{"compound": "cubic scandium(III) nitride", "system": "Sb at the Sc position, 1 in 16", "method": "DFT (r2SCAN)", "unit-cell parameter a [Å]": 4.509, "average distance from the dopant site to its 6 nearest neighbors [Å]": 2.198, "relative change in volume per atom [%]": -0.030}
{"compound": "Fe4RhZr5", "space_group": "P4/mmm", "method": "DFT (PBEsol)", "unit-cell parameter a [Å]": 3.149, "cell length c [Å]": 15.85, "density ρ [g/cm³]": 8.270, "average distance from each atom to its closest neighbor [Å]": 2.716, "separation of the closest pair of atoms [Å]": 2.693}
{"compound": "orpiment (diarsenic trisulfide)", "space_group": "P21/c", "system": "Sb at the As position (site 2 of 2), 1 in 16", "method": "r2SCAN+D3(BJ)", "unit-cell parameter a [Å]": 4.291, "lattice constant b [Å]": 9.657, "cell length c [Å]": 12.22, "average distance from the dopant site to its 3 nearest neighbors [Å]": 2.472, "relative change in volume per atom [%]": 0.850}
{"compound": "Ti8C4N", "space_group": "R-3m", "system": "Mo substituting for Ti (4-fold site), 1 in 16", "method": "DFT (PBEsol)", "unit-cell parameter a [Å]": 6.045, "cell length c [Å]": 14.55, "average distance from the dopant site to its 4 nearest neighbors [Å]": 2.114, "relative change in volume per atom [%]": -0.544}
{"compound": "CoSb2Y", "space_group": "P4/nmm", "method": "DFT (PBEsol)", "unit-cell parameter a [Å]": 4.273, "cell length c [Å]": 9.318}
{"compound": "Y2NiZnO6", "space_group": "R-3", "method": "DFT (r2SCAN)", "unit-cell parameter a [Å]": 5.432, "cell length c [Å]": 12.55}
{"compound": "AlCuLaSi2", "space_group": "I-4m2", "method": "DFT (r2SCAN)", "unit-cell parameter a [Å]": 4.122, "cell length c [Å]": 10.68}
{"compound": "Hf6NiGa2", "space_group": "P-62m", "system": "Zr substituting for Hf (14-fold site), 5.56% Zr", "method": "DFT (r2SCAN)", "unit-cell parameter a [Å]": 7.705, "cell length c [Å]": 3.345, "average distance from the dopant site to its 2 nearest neighbors [Å]": 2.583, "relative change in volume per atom [%]": 0.233}
{"compound": "As3GaIn5P3", "space_group": "Pmm2", "method": "DFT (r2SCAN)", "unit-cell parameter a [Å]": 4.185, "lattice constant b [Å]": 4.196, "cell length c [Å]": 17.84}
{"compound": "GeIrNi2", "space_group": "P4/mmm", "system": "Cu at the Ir position, 1 in 8", "method": "DFT (r2SCAN)", "unit-cell parameter a [Å]": 3.623, "cell length c [Å]": 3.700, "average distance from the dopant site to its 12 nearest neighbors [Å]": 2.556, "relative change in volume per atom [%]": -0.739}
{"compound": "C14 Co2Nb", "space_group": "P63/mmc", "system": "Ta at the Nb position, 1 in 12", "method": "DFT (r2SCAN)", "unit-cell parameter a [Å]": 4.791, "cell length c [Å]": 7.892, "average distance from the dopant site to its 16 nearest neighbors [Å]": 2.843, "relative change in volume per atom [%]": -0.155}
{"compound": "I2S2Ti", "system": "Hf at the Ti position in a sheet, 1 in 8", "method": "hybrid DFT (HSE06)", "unit-cell parameter a [Å]": 7.180, "lattice constant b [Å]": 11.94, "distance between the outermost atomic planes [Å]": 3.899, "average distance from the dopant site to its 4 nearest neighbors [Å]": 2.577, "relative change in area per atom [%]": 0.880}
{"compound": "CCr3", "space_group": "Pnma", "experimental value": "a = 5.12, b = 6.8, c = 4.58 Å (on the paper's own axes)", "method": "DFT (r2SCAN)", "unit-cell parameter a [Å]": 5.185, "lattice constant b [Å]": 6.582, "cell length c [Å]": 4.480, "density ρ [g/cm³]": 7.299, "average distance from each atom to its closest neighbor [Å]": 2.026, "separation of the closest pair of atoms [Å]": 2.016}
{"compound": "Al2GaP3", "space_group": "Pmm2", "system": "Pb at the Al position (site 2 of 3), 1 in 8", "method": "DFT (r2SCAN)", "unit-cell parameter a [Å]": 3.899, "lattice constant b [Å]": 11.78, "cell length c [Å]": 5.514, "average distance from the dopant site to its 4 nearest neighbors [Å]": 2.673, "relative change in volume per atom [%]": 3.407}
{"compound": "O8PVY2", "space_group": "I-4m2", "system": "S at the O position (next to 1 P), 1 in 24", "method": "DFT (r2SCAN)", "unit-cell parameter a [Å]": 7.114, "cell length c [Å]": 6.205, "average distance from the dopant site to its nearest neighbor [Å]": 1.969, "relative change in volume per atom [%]": 3.222}
{"compound": "Au2RhSc", "space_group": "I4/mmm", "method": "DFT (r2SCAN)", "unit-cell parameter a [Å]": 3.921, "cell length c [Å]": 8.656}
{"compound": "AuBr4Fr5", "space_group": "Fmmm", "method": "hybrid DFT (HSE06)", "unit-cell parameter a [Å]": 7.508, "lattice constant b [Å]": 7.507, "cell length c [Å]": 37.53}
{"compound": "ordered GaAs0.8Sb0.2", "space_group": "Cm", "method": "DFT (r2SCAN)", "unit-cell parameter a [Å]": 7.048, "lattice constant b [Å]": 4.082, "cell length c [Å]": 16.81}
{"compound": "Al5SnSr5", "space_group": "P-6m2", "method": "DFT (r2SCAN)", "unit-cell parameter a [Å]": 5.831, "cell length c [Å]": 10.80}
{"compound": "IrMn3", "space_group": "Fm-3m", "experimental value": "IrMn3 (L12 (AuCu3 type), Pm-3m): density = 11070 kg/m³", "method": "DFT (r2SCAN)", "unit-cell parameter a [Å]": 6.179, "density ρ [g/cm³]": 10.05, "average distance from each atom to its closest neighbor [Å]": 2.675, "mean bond length at the Mn site for 8-fold coordination [Å]": 2.675}
{"compound": "TeSe2", "system": "Po substituting for Te in a sheet, 1 in 12", "method": "hybrid DFT (HSE06)", "remark": "doubtful: the cells may differ in a second way, such as a distortion that only some of them made, so their differences needn't come from the stated change", "unit-cell parameter a [Å]": 4.050, "lattice constant b [Å]": 5.252, "distance between the outermost atomic planes [Å]": 1.992, "relative change in area per atom [%]": 5.474}
{"compound": "BiSb2Te3", "space_group": "P-3m1", "system": "P substituting for Te (next to 3 Sb), 1 in 18", "method": "r2SCAN+D3(BJ)", "unit-cell parameter a [Å]": 4.315, "cell length c [Å]": 24.08, "average distance from the dopant site to its 3 nearest neighbors [Å]": 2.648, "relative change in volume per atom [%]": -1.829}
{"compound": "ScGeSe", "space_group": "P4/nmm", "method": "DFT (r2SCAN)", "unit-cell parameter a [Å]": 3.694, "cell length c [Å]": 8.628, "density ρ [g/cm³]": 5.545, "average distance from each atom to its closest neighbor [Å]": 2.696, "separation of the closest pair of atoms [Å]": 2.612}
{"compound": "ruthenium oxide", "space_group": "C2/m", "system": "F at the O position (site 1 of 3), 1 in 24", "method": "DFT (r2SCAN)", "unit-cell parameter a [Å]": 14.00, "lattice constant b [Å]": 3.102, "cell length c [Å]": 4.647, "average distance from the dopant site to its 3 nearest neighbors [Å]": 2.089, "relative change in volume per atom [%]": 0.848}